Calculated properties

Crystal, Symmetry, Functional, Result, lab value
CsCl-type FeAl, -, DFT (r2SCAN), density of states within about 0.2 eV of the Fermi level 1.054 states/eV per atom; mean Fermi velocity 3.113 10⁵ m/s; spin polarisation near the Fermi level -82.50 %; largest spin moment on one atom 0.885 μB, ordered moment 0 μB (for Fe)
TiPtNiZn, "I-4m2, no. 119", hybrid DFT (HSE06), density of states within about 0.2 eV of the Fermi level 0.098 states/eV per atom, -